DFT results

When strontium palladium gold germanide (Sr₂PdAu₃Ge₄) (#72) (Ibam order with 25% unlike pairs) is calculated with r2SCAN, the N(E) within ~0.4 eV of EF is 0.375 states/eV per atom and the configurational energy (C222 ordering taken as zero) is -2.187 meV atom⁻¹.

When Al₃B₅N₈ (#156) is calculated with PBE+D3(BJ), the N(E) within ~0.4 eV of EF is 0.169 states/eV per atom.

When a sheet of GeSb2S2Te2 (-0.8% biaxial strain in its plane) is calculated with r2SCAN (remark: doubtful), the E_vac − E_VBM is 6.4 eV.

We ran PBEsol on tantalum niobium nitride (TaNb₂N₃) (#155) and found that its cell volume per atom is 11 Å^3/atom.

We ran rigid-ion Morse (force field) on rutile GeO₂ (#136) and found that its arithmetic mean of the Voigt and Reuss shear moduli is 164.2 GPa, its E_VRH is 412.4 GPa, its elastic modulus C11 is 435.1 GPa, its elastic modulus C12 is 184.0 GPa, its elastic modulus C13 is 184.4 GPa and its elastic modulus C33 is 576.7 GPa. In the lab, it shows a shear modulus of 150.9 GPa (rutile, 293 K, Hill average of single-crystal elastic constants, ultrasonic pulse), a Young's modulus of 378 GPa (tetragonal), a C11 of 337.2 GPa (single crystal, ultrasonics), a C12 of 188.2 GPa (rutile structure, 298 K), a C13 of 187.4 GPa (rutile structure, 298 K) and a C33 of 599.4 GPa (single crystal, ultrasonics).

We ran MACE-MPA-0+D3(BJ) (machine-learned potential) on indium aluminum nitride (InAl₅N₆) (#157) and found that its cell volume per atom is 11 Å^3/atom.

We ran PBEsol on PdZnPb₈ intermetallic (#21) and found that its cell volume per atom is 27 Å^3/atom.

When In₂SeS (#187) (+1% biaxial strain in the (0001) plane) is calculated with PBE+D3(BJ), the lowest optical-branch frequency at the BZ center (negative for an imaginary mode) is 19.98 cm-1.

When silver zinc lead sulfide (Ag₂ZnPbS₄) (#121) (+2.4% biaxial strain in the (100) plane, other dimensions held) is calculated with PBEsol (remark: doubtful), the N(E) within ~0.2 eV of EF is 0.320 states/eV per atom.

When indium aluminum antimonide (In₃AlSb₄) (#160) is calculated with PBE, the calculated band gap is 0.0 eV.

We ran PBE on TiSi₂O₆ (#21) (at 12 GPa) (remark: doubtful) and found that its electron effective mass is 3.89 m0.

We ran PBE+D3(BJ) on 2H-GaS (started as P63/mmc) and found that its calculated band gap is 1.5 eV. Measurements on it find a band gap of 2.53 eV (beta polytype, hexagonal, 300 K, photomodulated reflectance).